Simulation summary

* Rb3Pb2CoF9 (space group P-3m1): r2SCAN+U calculated smallest direct gap 3.95 eV, calculated energy gap including spin-orbit interaction 3.30 eV
* CaYNi2 (space group Amm2): DFT (r2SCAN) plasma frequency 3.43 eV, Fermi velocity v_F (rms) 3.96 ×10⁵ m/s, resistivity–mean free path product (ρλ) 18.1 ×10⁻¹⁶ Ω m², lowest Drude plasma frequency 2.28 eV, largest intraband plasma frequency 4.25 eV, resistivity scaling figure of merit ρλ for the best axis 11.0 ×10⁻¹⁶ Ω m²
* LiY2AgTe4 (space group P2/m): hybrid DFT (HSE06) calculated smallest direct gap 1.74 eV, calculated energy gap including spin-orbit interaction 1.28 eV, calculated minimum vertical band gap in the presence of SOC 1.45 eV
* Zr6Co2Zn (space group Immm): DFT (r2SCAN) spontaneous magnetization 0.009 T, spin polarization at the Fermi level 7 %
* Mg5Ag6Zn (space group Immm): DFT (r2SCAN) bare Drude plasma energy 7.58 eV, smallest eigenvalue of the unscreened plasma frequency tensor 7.15 eV, lowest-energy plasmon 8.08 eV, LSPR quality factor −ε′/ε″ (λ = 633 nm) 0.43, solar absorptance of an opaque sample 19 %, daylight transmission at 10 nm thickness 21 %
* Sr2AgSn2 (space group C2/m): DFT (r2SCAN) elastic tensor component C44 30.9 GPa, elastic tensor component C55 26.6 GPa, elastic tensor component C66 26.2 GPa, elastic tensor component C15 5.3 GPa, elastic tensor component C25 3.3 GPa, elastic tensor component C35 4.0 GPa
* Ca3AuAl3Sn2 (space group P-62m): DFT (r2SCAN) elastic tensor component C11 108 GPa, elastic tensor component C12 35.4 GPa, elastic tensor component C13 31.5 GPa, elastic tensor component C33 127 GPa, elastic tensor component C44 56.4 GPa
* GaTh4Se3 (space group Pm-3m): r2SCAN+rVV10 E_f -1.49 eV/atom
* KAgLa2Br8 (space group P2/m): r2SCAN+rVV10 average K Bader charge 0.84 e, average Ag Bader charge 0.57 e, average La Bader charge 2.02 e, average Br Bader charge -0.68 e
* Sc2Pt2Ga (space group Immm): DFT (r2SCAN) volume 18.1 Å³ per atom
* CsSb(SO4)2 (space group P2_12_12_1): DFT (r2SCAN) m_h* along a 6.4 m0
* KAcTiS4 (space group P2_1/m): r2SCAN+rVV10 electron effective mass 2.10 m0
* weberite-type Na2NiCrF7: r2SCAN+U E_f -2.87 eV/atom
* Pd6BP (space group P-31c): DFT (r2SCAN) interband part of Im ε(ω) at a photon energy of 3 eV 11, interband part of Im ε(ω) at a photon energy of 5 eV 7.5
* MgF2 (space group Imma): DFT (r2SCAN) m_h* along a 6.1 m0, hole mass along the b-axis 13 m0, effective hole mass along the crystallographic c axis 22 m0
* ordered Ba0.75Sr0.25Zn (space group P4/mmm): DFT (r2SCAN) Re(ε) at 633 nm -4.7, imaginary part of the dielectric constant at a wavelength of 633 nm 12
* Ba2AgGa4Ge3 (space group P-4m2): DFT (r2SCAN) volume 23.0 Å³ per atom
* Ba2LaAuO6 (space group Fm-3m): DFT (r2SCAN) splitting of the top two valence bands 0.00 eV
* Ti2TaW (space group Imma): DFT (r2SCAN) electron occupation of the 3d subshell per titanium atom 2.9, occupied Ti 3d band center relative to the Fermi level -1.26 eV, electron occupation of the 5d subshell per tantalum atom 4.2, occupied Ta 5d band center relative to the Fermi level -1.90 eV, electron occupation of the 5d subshell per tungsten atom 5.1, occupied W 5d band center relative to the Fermi level -2.02 eV
* AsPO5 (space group P2_12_12_1): hybrid DFT (HSE06) calculated energy gap 4.53 eV
* monoclinic SrNb2O6: hybrid DFT (HSE06) calculated energy gap 4.53 eV [observed: band gap = 4.18 eV (powder, UV-vis diffuse reflectance absorption edge)]
* Y4Ni3Ag (space group Pmm2): DFT (r2SCAN) elastic tensor component C44 31.6 GPa, elastic tensor component C55 24.9 GPa, elastic tensor component C66 29.1 GPa
* LaRh2IrB (space group P4/mmm): DFT (r2SCAN) product of resistivity and electron mean free path along the least favourable axis 14.8 ×10⁻¹⁶ Ω m², transport spin polarisation -18 %
* ScMgPt2Al2 (space group P-3m1): DFT (r2SCAN) Fermi-level density of states g(E_F) in the presence of SOC 0.43 per eV per atom, cohesive energy E_c including the spin-orbit interaction 4.87 eV/atom